Computed values

## PbIn8Ga16Al6SiO48 (C2), no spin
r²SCANh results
theoretical band gap: 2.0 eV

## K2AsH (#63)
G0W0 with spin-orbit coupling results
theoretical band gap: 2.6 eV

## Zr2TiO6 (#136)
r²SCAN+rVV10 results
theoretical band gap: 3.0 eV

## PbSn(BO3)2 (R-3)
HSE06 results
theoretical band gap: 4.9 eV

## Ga2Te3 (#9)
an optimally tuned hybrid with spin-orbit coupling results
theoretical band gap: 1.3 eV
lab value: Ga2Te3 (sphalerite, F-43m): band gap = 1.35 eV (298 K)

## Zr4ZnSi (P4/mcc)
r2SCAN results
theoretical band gap: 0.0 eV

## LuMg2Cr3S8 (#166)
r2SCAN results
theoretical band gap: 1.8 eV

## Cu2CdSiSe3S (#8)
DD-r²SCANH with spin-orbit coupling results
theoretical band gap: 1.7 eV

## Ba5SrIr4O18 (#5)
HSE06 results
theoretical band gap: 2.3 eV

## Sr3InAs3 (#64)
HSE06 results
theoretical band gap: 1.2 eV

## BaGa2Se4 (#70)
r²SCAN+rVV10 results
theoretical band gap: 2.4 eV

## LuAuO2 (#166)
r2SCAN results
theoretical band gap: 2.7 eV

## Bi4SnTe7 (#164)
HSE06 results
theoretical band gap: 0.7 eV

## Ca8ZrTi15O40 (Cm)
r²SCANh results
theoretical band gap: 4.4 eV

## Ba2(O2)F2 (#12)
HSE06 results
theoretical band gap: 5.1 eV

## SbSiTe3 (P-31m)
HSE06 results
theoretical band gap: 1.1 eV
lab value: SbSiTe3 (R-3): band gap = 0.6 eV (powder, optical absorption edge)

## GdNiGa3Ge (#139)
r2SCAN results
theoretical band gap: 0.0 eV

## CdZr(AsO4)2 (#119)
HSE06 results
theoretical band gap: 5.2 eV

## Mg4HgS5 (I-4)
DD-RSH-CAM with spin-orbit coupling results
theoretical band gap: 4.3 eV

## CaCoOS (#186)
r²SCAN+rVV10 results
theoretical band gap: 1.3 eV

## Na2GeS3 (#14)
HSE06 results
theoretical band gap: 3.7 eV

## alpha-Li2Te2O5
HSE06 results
theoretical band gap: 4.5 eV

## SrCa(O2)2 (#5), start: r²SCAN
GW (G0W0@r²SCAN) results
theoretical band gap: 6.3 eV

## Cu2ZnSiSe2S2 (C2)
HSE06 results
theoretical band gap: 2.1 eV

## GeSiO4 (#152)
r²SCAN+rVV10 results
theoretical band gap: 5.2 eV

## Ag16Hg7TiSn8Se32 (#8)
HSE06 results
theoretical band gap: 0.5 eV

## Ba4Ga2O7 (#14)
HSE06 results
theoretical band gap: 5.0 eV

## CuCdGaTe3 (Cm)
HSE06 results
theoretical band gap: 0.9 eV

## SrCu3Sn4O12 (#204)
HSE06 results
theoretical band gap: 3.2 eV

## Cu5O2(AsO4)2 (#2)
r²SCAN+U results
theoretical band gap: 1.6 eV

## Ni5Sb (#139), spin polarisation off
r²SCAN+rVV10 results
theoretical band gap: 0.0 eV

## Tl2TiO3 (#62)
DD-r²SCANH with spin-orbit coupling results
theoretical band gap: 3.3 eV